Computed values

Calculations on a two-dimensional crystal of vanadium disulfide (constrained to the TaS₂ lattice) with WC yield an electron work function of 5.74 eV.
With BLYP, we obtain for rhombohedral Nb1 O6 Sc2 Sr1 (R32, #155) (at a pressure of 4.5 GPa) a density of states at the Fermi level of 0.625 states/eV per atom.
Calculations on Eu2ZrTiO6 (P4/mmm) with DFT-LDA yield a maximum local spin moment of 6.653 μB.
With GFN1-xTB (tight binding), we obtain for rhombohedral Ge1 Sn1 (R3̄m, #166) (+1.5% isotropic strain within the (0001) plane) an energy relative to the unstrained structure of 4.478 meV atom⁻¹ and an average in-plane normal stress (+ tensile, − compressive) of 1.685 GPa.
With r2SCAN meta-GGA, we obtain for orthorhombic F3 P1 Y2 (Cmmm, #65) (at a pressure of 2 GPa) an average electron effective mass of 0.89 mₑ.
With RPBE, we obtain for wurtzite magnesium telluride a theoretical Eg (direct) of 2.545 eV. As measured, it has a band gap of 3.49 eV (β, wurtzite, direct).
Calculations on orthorhombic C2 Hf4 N3 Zr1 (Imm2, #44) (-1% isotropic strain within the (001) plane) with vdW-DF-cx yield a near-Fermi-level density of states (DOS, window half-width ≈ 0.2 eV) of 0.268 states/eV per atom.
With MACE-MPA-0 (machine-learned potential), we obtain for monoclinic Mg1 O2 Zn1 (Cm, #8) (Cm configuration, 56% heteroatomic pairs) an E_form of -2.17 eV/atom.
Calculations on tetragonal hafnia (+3% isotropic strain within the (001) plane) with PET-MAD-S 1.6 (machine-learned potential) yield a volume per atom of 11.7 Å^3/atom. Measurements on unstrained HfO2 (P21/c) find a volume of 11.53 Å³/atom (diffraction).
With GW (G0W0@PBE), we obtain for cubic Al3 N4 Sc1 (Pm3̄m, #221) (at a pressure of 12 GPa) a theoretical band gap of 3.49 eV.
With AM05, we obtain for rhombohedral Cd3 Se1 Te3 Zn1 (R3m, #160) a volume per atom of 31.1 Å^3/atom.
Calculations on SnPb3C4 (P3m1) with MACE-MPA-0 (machine-learned potential) yield a B0 of 87 GPa.
Calculations on tetragonal C1 Na1 P1 Ti2 (P4mm, #99) with rSCAN yield a theoretical band gap of 0.00 eV.
With mBJ, we obtain for trigonal Cd1 S3 Zn2 (P3m1, #156) (-0.8% isotropic strain within the (0001) plane) a directionally averaged hole effective mass (harmonic mean) of 0.796 mₑ.
Calculations on a two-dimensional crystal of Lu1 S2 Se2 Ta1 (under an in-plane biaxial strain of -0.5%) with SevenNet-0 (machine-learned potential) yield an energy relative to the unstrained structure of 0.370 meV atom⁻¹ and an average in-plane stress (tensile positive) of -0.304 N/m.
Calculations on SrPbTi2O6 (Imm2) (+3% uniaxial strain along [001], other dimensions held) with DFT (PBE) yield an ω_max(Γ) of the simulation cell of 782.5 cm⁻¹, an energy relative to the unstrained structure of 4.260 meV atom⁻¹ and a uniaxial normal stress (compression negative) of 3.440 GPa.
With SevenNet-0 (machine-learned potential), we obtain for cubic As1 Sb1 Sr3 (Pm3̄m, #221) an E_form of -0.88 eV/atom.
With DFT (PBEsol), we obtain for rhombohedral S7 Sn4 Te1 (R3m, #160) (+2% isotropic strain within the (0001) plane) an energy relative to the unstrained structure of 4.202 meV atom⁻¹ and an average in-plane normal stress (+ tensile, − compressive) of 1.507 GPa.
With PET-OMat-S (machine-learned potential), we obtain for orthorhombic P3 Rb2 (Fmmm, #69) a volume per atom of 33.5 Å^3/atom. In experiments on it, the volume is 31.77 Å³/atom (diffraction).
Calculations on monoclinic Ga1 In1 O3 (Cm, #8) (-1.5% isotropic strain within the (100) plane) with DFT (PBE) yield a lattice parameter along the a axis of 12.81 Å, a unit-cell parameter b of 3.178 Å, a unit-cell parameter c of 6.350 Å, a ρ of 6.186 g/cc, an average nearest-neighbor distance ⟨dNN⟩ of 1.971 Å and a minimum first-shell coordination distance d_min of Ga of 1.898 Å.
With WC, we obtain for a two-dimensional crystal of S3 Se1 V2 a net magnetization of 0.30 μ_B/atom.
Calculations on rhombohedral As1 Sb1 Sn1 Zn1 (R3m, #160) (uniaxially strained by +1% along [11̄00]) with PET-OMAD-S (machine-learned potential) yield an energy relative to the unstrained structure of 0.585 meV atom⁻¹ and a uniaxial normal stress (compression negative) of 0.674 GPa.
Calculations on hcp rhodium metal (P6₃/mmc, #194) (at a pressure of 4.5 GPa) with r2SCAN meta-GGA (remark: without LO-TO splitting) yield a top zone-centre optical mode of 256 cm⁻¹.
With r2SCAN meta-GGA, we obtain for cubic Au4 F1 P1 (P4̄3m, #215) a theoretical Eg (direct) of 0.793 eV.
With WC, we obtain for hexagonal zirconium mononitride (P6̄m2, #187) a volume per atom of 12.2 Å^3/atom. As measured, ZrN (Fm-3m) has a volume of 11.99 Å³/atom (diffraction).
With PW91, we obtain for tetragonal As2 In5 P2 Sb1 (I4̄m2, #119) (remark: doubtful: it includes the strain energy of another functional's geometry) an E_form of -0.18 eV/atom.
Calculations on CuAu-ordered Ga2AsSb (P-4m2) with DFT (PBE) yield an E_form of -0.23 eV/atom.
With LAK, we obtain for rhombohedral C1 O1 Ti2 (R3̄m, #166) a near-Fermi-level density of states (DOS, window half-width ≈ 0.2 eV) of 0.396 states/eV per atom.
With revPBE+D3(BJ), we obtain for rhombohedral Al4 Ga1 N5 (R3m, #160) (remark: doubtful: it includes the strain energy of another functional's geometry) an E_form of -1.29 eV/atom.
Calculations on Ge2SbAsTe5 (P3m1) (-1% biaxial strain in the (0001) plane) with rev-vdW-DF2 yield a volume per atom of 28.6 Å^3/atom.
With DFT (PBEsol), we obtain for trigonal palladium ditelluride (P3̄m1, #164) (-0.8% isotropic strain within the (0001) plane) a lattice strain perpendicular to the (0001) planes of 0.915 %.
Calculations on VWO5 (Pmn21) (spins alternating (001) planes) with PBE+U (remark: doubtful: it includes the strain energy of another functional's geometry) yield an energy relative to the solution obtained from ferromagnetic initial spins of -1.40 meV per V atom.